DFT results

BaLaGaO4 [P212121] | r2SCAN (remark: signs depend on the cell's orientation) | ionic part of the EO coefficient r52 0.74 pm/V | ionic part of the EO coefficient r63 0.72 pm/V | ionic part of the EO coefficient r41 0.48 pm/V
Rb2CeSc2S6 [C2/m], at 600 K | r²SCAN+rVV10 | upper cut-off frequency enclosing 50% of the integrated spectral thermal conductivity κ(ω) 46 cm^-1 | upper cut-off frequency enclosing 90% of the integrated spectral thermal conductivity κ(ω) 170 cm^-1
vanadium dioxide(B) [C2/m, no. 12] | r²SCAN+U | pressure derivative of the highest mode frequency 0.7 cm-1/GPa | −∂ln ν/∂ln V for the topmost phonon mode 0.13 | smallest Gruneisen parameter of phonon modes at 50 cm-1 and above -0.62 | K 174 GPa; vs experiment: VO2 (C2/m): bulk modulus = 129.1 GPa (nanostructure, X-ray diffraction in a diamond anvil cell)
La₃(BO₃)S₃ [P1̄, no. 2], free carriers (electrons) | r²SCAN + SOC | Seebeck coefficient at 600 K and a carrier concentration of 1e+18 cm⁻³ -562 uV/K | Seebeck coefficient at 600 K and a carrier concentration of 1e+19 cm⁻³ -364 uV/K | Seebeck coefficient at 600 K and a carrier concentration of 1e+20 cm⁻³ -167 uV/K | Seebeck coefficient at 600 K and a carrier concentration of 1e+21 cm⁻³ -30 uV/K
orthorhombic thallium(I) bromide, holes | r²SCAN + SOC | Seebeck coefficient at 600 K and a carrier concentration of 1e+18 cm⁻³ 571 uV/K | Seebeck coefficient at 600 K and a carrier concentration of 1e+19 cm⁻³ 375 uV/K | Seebeck coefficient at 600 K and a carrier concentration of 1e+20 cm⁻³ 195 uV/K | Seebeck coefficient at 600 K and a carrier concentration of 1e+21 cm⁻³ 90 uV/K
Pt₃CrO₈ [P6₃mc, no. 186], for T = 300 K | r2SCAN | lattice thermal conductivity 38 W/m·K | monoisotopic lattice thermal conductivity 38 W/m·K | polycrystalline lattice thermal conductivity (100 nm grain size) 14 W/m·K | lattice component of thermal diffusivity 15 mm²/s | C_V/V 2.57 MJ/(m³ K) | heat-capacity-weighted anharmonic linewidth (% of frequency) 0.46
BaSr2F6 [I4/mmm] | r2SCAN | vibrational free energy at 50 K 37 meV atom⁻¹ | vibrational free energy at 100 K 35 meV atom⁻¹ | vibrational free energy at 200 K 20 meV atom⁻¹ | vibrational free energy at 298 K -5 meV atom⁻¹ | vibrational free energy at 600 K -124 meV atom⁻¹ | vibrational free energy at 1000 K -341 meV atom⁻¹
ordered BaTe₀.₅Se₀.₅ [Pmmn, no. 59], holes | HSE06 + SOC | Seebeck coefficient at 300 K and a carrier concentration of 1e+18 cm⁻³ 449 uV/K | Seebeck coefficient at 300 K and a carrier concentration of 1e+19 cm⁻³ 263 uV/K | Seebeck coefficient at 300 K and a carrier concentration of 1e+20 cm⁻³ 133 uV/K | Seebeck coefficient at 300 K and a carrier concentration of 1e+21 cm⁻³ 41 uV/K